First-principles data

IrIn2 (Fddd) ((001) in-plane biaxial strain of +3%) was studied in r2SCAN+SOC, where its D(E) averaged from about 0.4 eV below to about 0.4 eV above E_F equals 0.555 states/eV per atom.
Within r2SCAN+rVV10, HfVSe3Te (Pm) (using the HfTaSe3Te cell parameters) is found to have a D(E) averaged from about 0.4 eV below to about 0.4 eV above E_F of 0.409 states/eV per atom, a spin polarization near E_F of 63.72 % and a largest local magnetic moment (spin contribution) of 1.661 μ_B.
Within BEEF-vdW, Mo4Au3O12 (Im-3) is found to have a D(E) averaged from about 0.4 eV below to about 0.4 eV above E_F of 0.305 states/eV per atom.
HfZrNb2O8 (Cm) was studied in LDA, where its D(E) averaged from about 0.4 eV below to about 0.4 eV above E_F equals 0.147 states/eV per atom.
Lu2Zn3Si (Fmmm) (using the Sc2Zn3Si cell parameters) was studied in HISS, where its D(E) averaged from about 0.4 eV below to about 0.4 eV above E_F equals 0.372 states/eV per atom.
URh2Ge2 (Fmmm) was studied in LDA, where its D(E) averaged from about 0.4 eV below to about 0.4 eV above E_F equals 1.722 states/eV per atom and its largest local magnetic moment (spin contribution) equals 1.867 μ_B.
Within r²SCAN, Au8In2Bi (P-1) ((100) in-plane biaxial strain of -0.8%) is found to have a D(E) averaged from about 0.4 eV below to about 0.4 eV above E_F of 0.306 states/eV per atom.
ordered Ta0.5Nb0.5Al3 (Cmmm) was studied in PBEsol, where its D(E) averaged from about 0.4 eV below to about 0.4 eV above E_F equals 0.173 states/eV per atom and its relative energy vs. P4/mmm ordering equals -0.183 meV per atom.
AuCuSnTe3 (P21/m) (on the lattice of AgCuSnTe3) was studied in vdW-DF2, where its D(E) averaged from about 0.4 eV below to about 0.4 eV above E_F equals 0.465 states/eV per atom.
TaSTe (F-43m) (using the HfSTe cell parameters) was studied in HSE06, where its D(E) averaged from about 0.4 eV below to about 0.4 eV above E_F equals 0.515 states/eV per atom, its C11 equals -34.53 GPa, its C12 equals 54.86 GPa and its C44 equals -371.6 GPa.
Au9CuAg2 (Cmmm) (external pressure of 16 GPa) was studied in vdW-DF-C09, where its D(E) averaged from about 0.4 eV below to about 0.4 eV above E_F equals 0.250 states/eV per atom.
Ti2Pt3S4Se6 (P3m1) was studied in r2SCAN+D3(BJ), where its D(E) averaged from about 0.4 eV below to about 0.4 eV above E_F equals 0.312 states/eV per atom.
Y2MnPt9 (I4/mmm) was studied in r²SCAN (remark: not the ground state), where its D(E) averaged from about 0.4 eV below to about 0.4 eV above E_F equals 0.716 states/eV per atom, its spin polarization near E_F equals 5.82 % and its largest local magnetic moment (spin contribution) equals 4.303 μ_B.
Nb5WC3N3 (P3m1) ((10-10)-plane biaxial strain: -2.25%, cell clamped out of plane) was studied in r²SCAN, where its D(E) averaged from about 0.4 eV below to about 0.4 eV above E_F equals 0.342 states/eV per atom, its E_strained − E_unstrained equals 30.18 meV per atom and its average in-plane stress (tensile positive) equals -20.29 GPa.
Within PBEsol, Sn2BiPSe5 (Cmc2_1) is found to have a D(E) averaged from about 0.4 eV below to about 0.4 eV above E_F of 0.227 states/eV per atom.
WSb2 (Pa-3) was studied in LAK, where its D(E) averaged from about 0.4 eV below to about 0.4 eV above E_F equals 1.316 states/eV per atom and its relative total energy (Pnnm phase taken as zero) equals 433.3 meV per atom.
La2NiSn (Pnma) was studied in PBEsol, where its D(E) averaged from about 0.4 eV below to about 0.4 eV above E_F equals 0.826 states/eV per atom.
Within r²SCAN, α-Co (P6_3/mmc) (moments alternating up-down-up-down) is found to have a D(E) averaged from about 0.4 eV below to about 0.4 eV above E_F of 1.117 states/eV per atom and a largest local magnetic moment (spin contribution) of 1.730 μ_B. In the lab, Co (P63/mmc) shows an ordered moment of 1.71 μB (powder, for Co).
Within HSE12s, TaNbWMo (P4_222) is found to have a D(E) averaged from about 0.4 eV below to about 0.4 eV above E_F of 0.664 states/eV per atom.
Within optPBE-vdW, LaYMnRh2 (Imm2) is found to have a D(E) averaged from about 0.4 eV below to about 0.4 eV above E_F of 0.814 states/eV per atom, a spin polarization near E_F of -27.19 % and a largest local magnetic moment (spin contribution) of 3.534 μ_B.
V5Pt7 (C2/m) was studied in PBEsol, where its D(E) averaged from about 0.4 eV below to about 0.4 eV above E_F equals 0.880 states/eV per atom.
Fe2InGa3Se8 (C2) (NSP calculation) was studied in WC, where its D(E) averaged from about 0.4 eV below to about 0.4 eV above E_F equals 0.959 states/eV per atom.
Within WC, Cu3AsS4 (Pc) is found to have a D(E) averaged from about 0.4 eV below to about 0.4 eV above E_F of 0.619 states/eV per atom.
TaMo3Se6Te2 (Cm) was studied in HSE06+D3(BJ), where its D(E) averaged from about 0.4 eV below to about 0.4 eV above E_F equals 0.299 states/eV per atom.